Calculated properties

With HSE06, we obtain for Tl3In5Se8 (thallium indium selenide) (P422) a calculated smallest direct band-gap energy Eg,dir of 0.85 eV. Calculations on the Th-Fe compound ThFe5 (P6/mmm) with r²SCAN yield an E_f of 0.02 eV per atom. Calculations on NaTa(BO3)2 (P-31c) with r²SCAN yield a magnetization M of 0.00 μ_B/atom. Calculations on Li2CoSi (lithium cobalt silicide) (F-43m) with r²SCAN yield a V/N of 11.3 A^3/atom. Calculations on LiHgB3O6 (P21) with HSE06 yield a magnetization M of 0.00 μ_B/atom. Calculations on ZrSnO4 (zirconium tin oxide) (Cmmm) with r²SCAN yield a V/N of 12.5 A^3/atom. Calculations on Sr2H3Br (P-3m1) with r²SCAN yield an E_f of -1.13 eV per atom. Calculations on cubic Laves phase MgZn2 with r²SCAN yield a r2SCAN electron-phonon resistivity at 300 K in the lowest-resistivity direction of 6.44 μΩ·cm, a resistivity anisotropy ρ_max/ρ_min (r2SCAN) of 1, a phonon-limited electrical resistivity at 77 K from the Ziman formula of 1.03 μΩ·cm, a r2SCAN relative temperature coefficient of the electron-phonon resistivity, d(ln ρ)/dT, at 300 K of 0.36 % per K, a Drude mean free time of electrons at 300 K from the r2SCAN functional of 18.9 fs and a ħω_p (r²SCAN) of 6.34 eV. Calculations on lithium metagermanate (Cmc21) with r²SCAN yield a clamped-ion dielectric permittivity ε(∞) of 2.86, a lowest zone-centre optical mode frequency of 155 cm-1, a maximum zone-center phonon frequency with LO-TO splitting of 903 cm-1 and an average polar-mode frequency ⟨ω⟩ of 407 cm-1. Calculations on AgRh(CO3)2 (P-31c) with HSE06 yield a calculated band gap of 3.34 eV. With r²SCAN+rVV10 with independent particles and HSE06's gap, we obtain for LuNbN2 (P63/mmc) a high-frequency dielectric constant ε∞ in the independent-particle approximation of 16.23, a spread of the absorption onset energy E_onset between polarisations of 1.04 eV, a maximum theoretical power conversion efficiency (PCE) of a solar absorber layer 500 nm thick of 20.6 % and an optical absorption coefficient α at 589 nm of 23.72 per μm. Measurements on Zr2AlC (P63/mmc) find a density of 5.3 g/cm³ (theoretical density from lattice parameters). Calculations on Zr2AlC MAX phase (P63/mmc) with PBE yield a ρ_calc of 5.28 g/cc, a formation energy with respect to competing phases of 16 meV per atom, an energy of cohesion of 6.60 eV per atom and a density of states at the Fermi level of 0.31 per eV per atom. Calculations on Zr3InC (zirconium indium carbide) (Pm-3m) with r²SCAN yield a V/N of 19.1 A^3/atom. Calculations on YHf2NbO8 (yttrium hafnium niobium oxide) (P2/c) with r²SCAN yield a calculated band gap of 3.37 eV. Calculations on LaBi3O4S2 (Pc) with HSE06 yield a calculated smallest direct band-gap energy Eg,dir of 3.03 eV. Calculations on the Cs-Au compound CsAu4 (Fmmm) with r²SCAN yield a V/N of 33.4 A^3/atom. Calculations on the Li-Ag-Ga compound Li2AgGa (F-43m) with r²SCAN yield a magnetization M of 0.00 μ_B/atom. With r²SCAN, we obtain for Li3Cu3Nb2S8 (lithium copper niobium sulfide) (I213) a V/N of 23.7 A^3/atom. Calculations on tetragonal CsAuCl3 perovskite with HSE06 yield a calculated band gap of 0.99 eV. With HSE06, we obtain for CoSn3PO4 (R3m) a calculated smallest direct band-gap energy Eg,dir of 1.68 eV. Experiment gives Ti0.5Mo0.5 (alloy, β, Im-3m) a superconducting temperature of 1.8 K (polycrystal, quenched from 1100 °C, magnetic). Calculations on the Ti-Mo compound TiMo (Pm-3m) with anisotropic Eliashberg theory in PBEsol yield a superconducting transition temperature from anisotropic Eliashberg theory of 21.3 K. When Pb3MgNb2O9 (alloy, Pm-3m) is measured, the band gap is 3.41 eV (spectroscopic ellipsometry). Calculations on lead magnoniobate (Cmmm) with an optimally tuned hybrid with spin-orbit coupling yield a calculated band gap of 3.20 eV. Calculations on LiIr3 (Imm2) with PBEsol yield a phonon-limited resistivity along the most conductive direction at 300 K of 9.56 μΩ·cm, a resistivity anisotropy ρ_max/ρ_min of 2.52 and an electrical resistivity of a square nanowire 8 nm wide at 300 K of 12.6 μΩ·cm. With PBEsol, with HSE06's band energies, we obtain for gallium monoselenide (P-3m1) (carriers: electrons) an electron mobility μe along the most favorable axis, from full electron–phonon matrix elements of 950 cm² V⁻¹ s⁻¹, an electron mobility μe parallel to the basal plane of 920 cm² V⁻¹ s⁻¹, a c-axis electron mobility (tetragonal, trigonal or hexagonal) of 950 cm² V⁻¹ s⁻¹, a product of the electron mobility and the 3/2 power of the relative DOS effective mass of 53 cm² V⁻¹ s⁻¹, a τm (electrons) of 82 fs and a magnitude of the Seebeck coefficient at an electron concentration of 10¹⁸ cm⁻³ in that model of 220 μV/K. Calculations on RbTa(PO4)2 (C2/m) with r²SCAN yield a clamped-ion dielectric permittivity ε(∞) of 2.84. Calculations on Na2PtH4 (sodium platinum hydride) (I4/mmm) with r²SCAN+rVV10 yield a compression modulus of 28 GPa. With r²SCAN+D4, we obtain for GaONCl4 (P1) a V/N of 25.2 A^3/atom. With r²SCAN, we obtain for ZrOsP (zirconium osmium phosphide) (Pnma) a V/N of 15.4 A^3/atom. Measurements on Mo3Re (Pm-3n) find a superconducting temperature of 15 K (A15). With anisotropic Eliashberg theory in PBEsol, we obtain for A15 Mo3Re a superconducting transition temperature from anisotropic Eliashberg theory of 7.8 K. With r²SCAN, we obtain for Dy2Pt4Ga3 (Cmce) a ρ_calc of 13.69 g/cc, a formation energy with respect to competing phases of -16 meV per atom and a density of states at the Fermi level of 0.44 per eV per atom. With PBE, we obtain for Y3Sc2Ge3 (yttrium scandium germanide) (P63/mcm) a magnetization M of 0.00 μ_B/atom. With r²SCAN+rVV10, for the best-conducting or the mean polarisation, we obtain for Ta2CTe2 (P-3m1) an Epl of the lowest plasmon mode (best-conducting or average polarization) of 20.26 eV.